First-principles data

According to DD-RSH-CAM, CsScSSe (space group R3m) has a computed band gap E_g of 2.86 eV.

At the HSE06 level, Sc₃Te₂Se (space group P3̄m1) (ε_[0001] = -3%, uniaxial) shows a computed band gap E_g of 0.00 eV.

At the revTPSS level, ScCuAl₂ (space group P4/mmm) shows a computed band gap E_g of 0.00 eV.

At the PBEsol level, AlSiCN (space group P3m1) (ε_[112̄0] = -0.8%, uniaxial) shows a computed band gap E_g of 3.17 eV.

At the HSE06 level, half-Heusler ScRhTe shows a computed band gap E_g of 1.00 eV.

According to PBEsol, Sn₂Hg₂ZnS₅ (space group R3m) has a computed band gap E_g of 0.20 eV.

According to GW (G₀W₀@PBE), hexagonal molybdenum phosphide (biaxially strained by +1.5% in the (0001) plane) has a computed band gap E_g of 0.00 eV. Measurements on unstrained MoP (P-6m2) find a band gap of 0 eV (a metal, no gap).

At the HSE06 level, Pb₂SnZnSe₄ (space group Pm) shows a computed band gap E_g of 1.61 eV.